First-principles data

We ran r²SCAN+SOC on a sheet of NbSeTe [R3m] (3 layers) and found that its density of states N(E) averaged over approximately EF ± 0.2 eV is 0.954 states/eV per atom.
When Hf2N2Se [P63/mmc] is calculated with PET-OMat-S (machine-learned potential), the elastic stiffness coefficient c44 is 80.47 GPa, the Poisson's ratio νH in the Hill approximation is 0.299, the longitudinal wave velocity of the polycrystalline aggregate is 5.076 km s⁻¹, the polycrystalline transverse sound velocity is 2.719 km s⁻¹ and the Debye temperature from elastic constants is 366.1 K.
When In6Te4SeS3 [P1] is calculated with PET-OMat-S (machine-learned potential), the Debye temperature from elastic constants is 189.3 K.
When In2AsSb [P4/nmm] is calculated with DFT-PBEsol, the lattice constant a is 5.675 Å, the unit-cell parameter c is 6.334 Å, the ρ_calc is 6.942 g/cm^3, the average nearest-neighbor distance is 2.816 Å and the shortest interatomic distance is 2.700 Å.
When neutral V_Mg (next to 12 Mg) in GaNbMg14 [P-6m2] (32-atom host supercell) is calculated with TASK (remark: doubtful: the average over energy may be far from the value at the Fermi level itself, and can even change the other way), the density of states N(E) averaged over approximately EF ± 0.4 eV is 0.368 states/eV per atom.
We ran DFT-HSE06 on IrCa4O6 [R-3c] and found that its theoretical largest energy gap near the Fermi level is 2.741 eV, its theoretical ε(lowest unoccupied) − ε(highest occupied) is 0.991 eV and its max. atomic spin moment ms is 0.691 μB. Experimentally, it has an ordered moment of 0.42 μB (for Ir, taking the moments' arrangement from a calculation, at 4 K, by neutron diffraction, on a powder).
We ran optB88-vdW on Hf5S3Se5Te2 [P3m1] and found that its density of states N(E) averaged over approximately EF ± 0.4 eV is 0.231 states/eV per atom.
We ran HISS on a neutral Cd vacancy in a sheet of CdI2 (36-atom cell) and found that its IP is 7.2 eV.
When the (11-20) surface of CsHgInCl6 [P312] (13.5 Å film) is calculated with DFT-r2SCAN, the EA is 4.2 eV.
When Se_P in ZnKP [P63/mmc] (on 1 of 8 sublattice sites) is calculated with DFT-PBEsol, the theoretical largest energy gap near the Fermi level is 0.535 eV and the theoretical ε(lowest unoccupied) − ε(highest occupied) is 0.000 eV.
We ran DFT-r2SCAN on neutral Ar_i in VSc2MgO6 [P1] (relative to the pure elements, supercell of 30 atoms) and found that its defect formation enthalpy ΔHf is 6.7 eV.
We ran DFT-PBEsol on ordered MoSi1.5Ge0.5 [Amm2] and found that its V/N is 14 Å^3/atom.